formula; symmetry; system; functional; remark; result; measured
GaAlNP; Cm; (001) in-plane biaxial strain of +1.6%, no out-of-plane cell relaxation; PBEsol; doubtful: the gap is so narrow that the bands may be crossed or inverted; computed energy gap 0.03 eV; -
ordered Hf₀.₂₅Zr₀.₇₅O₂; Pmm2; +3% (001) biaxial strain; PBE; doubtful; "mh* (harmonic average over directions) 1.413 m0; elastic strain energy 32.97 meV atom⁻¹"; -
Ga4Al2N3As3; P3m1; -; BLYP; doubtful: it includes the strain energy of another functional's geometry; formation energy from the elements -0.30 eV per atom; -
hafnium(IV) silicate; Cmmm; -; LAK; -; V/N 10.2 Å³ per atom; HfSiO4 (I41/amd): volume 10.73 Å³/atom (diffraction)
Pb2SnTiO6; Amm2; -0.5% biaxial strain in the (001) plane; PBEsol; -; "maximum distance from Ti to its first-shell neighbors 2.314 Å; out-of-plane strain normal to (001) 0.860 %"; -
LaZnTl; P6₃/mmc; -; r2SCAN+D3(BJ)-ATM; -; density of electronic states g(E) within roughly 0.2 eV on either side of the Fermi level 0.476 states/eV per atom; -
AgIn₃; P6₃/mmc; -; PBEsol; doubtful; density of electronic states g(E) within roughly 0.2 eV on either side of the Fermi level 0.408 states/eV per atom; -
LiSbZr₂O₆; C2/m; -; LDA; -; computed smallest direct gap 2.486 eV; -
Ca₂BiNbO₆; Amm2; -; HSE06@PBE; -; computed energy gap 4.33 eV; -
CuAu-ordered GaSb₀.₅As₀.₅; P-4m2; -0.8% (100) biaxial strain; optB88-vdW; -; V/N 27.0 Å³ per atom; -
Cu3NbSe2S2; Cmm2; +1% biaxial strain in the (001) plane, other dimensions held; MACE-MPA-0 (machine-learned potential); -; "elastic strain energy 1.327 meV atom⁻¹; mean in-plane normal stress in the tension-positive convention 0.924 GPa"; -
ordered Ta₀.₄Nb₀.₆N; P-6m2; -2.25% (0001) biaxial strain; PBE; without LO-TO splitting; maximum zone-center phonon frequency (no LO-TO splitting) 630 1/cm; -